Calculated properties

compound  symmetry  case  functional  remark  result  lab value
GeO2  Cc  (010) surface, 13.4 Å film  r2SCAN  doubtful: the cells may differ in a second way, such as a distortion that only some of them made, so their differences needn't come from the stated change  surface formation energy 1.01 J m-2  -
AuBi  P63/mmc  (10-10) surface, 7.9 Å film  HSE06  -  calculated bandgap 0.00 eV  -
Nb8Ir  #139  (110) face, thickness t = 20.5 Å  r2SCAN  -  surface formation energy 2.52 J m-2  -
BaPtGaSnGe  #39  -  PBEsol  -  elastic Debye temperature θ_D 248.2 K  -
Ti2RuRhCo2Al2  #115  -  PBEsol  -  DOS within ~0.4 eV of E_F 0.551 states/eV per atom; largest atomic spin magnetic moment 0.000 Bohr magnetons  -
Cd5ZnS5Se  #8  As_S center (site 1 of 5), 10% As doping  r2SCAN  doubtful  net spin magnetic moment per cell 0.265 Bohr magnetons; largest atomic spin magnetic moment 0.081 Bohr magnetons  -
bismuth tantalate  #30  neutral V_Ta center, periodic cell with 24 atoms  PBEsol  -  calculated widest band gap in the vicinity of the Fermi level 1.634 eV; calculated E_LUMO − E_HOMO 0.000 eV  undoped BiTaO4 (P-1): band gap 3.06 eV (powder, UV-vis diffuse reflectance)
copper indium sulfide  #160  (11-20) face, thickness t = 3.9 Å  HSE06  -  valence band maximum below the vacuum level 6.10 eV  CuInS2 (I-42d): ionisation energy 5.05 eV
Y3AgAl3Ge2  #157  neutral V_Y center, 27-site supercell, all Δμ = 0 relative to the elemental phases  optPBE-vdW  doubtful: it includes the strain energy of another functional's geometry  formation enthalpy 2.29 eV  -
MgAg2Cu  #139  (100) face, thickness t = 6.0 Å  HSE06  -  DOS within ~0.2 eV of E_F 0.286 states/eV per atom  -
TaRu3B  Pm-3m  W substituting for Ta, 1 in 8  HSE06  -  DOS within ~0.4 eV of E_F 0.213 states/eV per atom  -
ordered CuS0.5Te0.5  #122  -  r²SCAN+D4  -  DOS within ~0.2 eV of E_F 0.677 states/eV per atom  -
Hf2GaN  R3m  (11-20) surface, 9.5 Å film  vdW-DF3-opt1  doubtful: it includes the strain energy of another functional's geometry  surface formation energy 2.15 J m-2  -
Ag4SnSe5  -  (001) slab, around 8 angstroms thick, outermost tin swapped out for zirconium  LDA  doubtful  DOS within ~0.2 eV of E_F 0.568 states/eV per atom  -
LaInO  #129  (100) face, thickness t = 4.0 Å  HISS+SOC  doubtful  DOS within ~0.2 eV of E_F 0.425 states/eV per atom  -
ordered CdTe0.75Se0.25  #8  -  r²SCANh  -  calculated bandgap 1.40 eV  -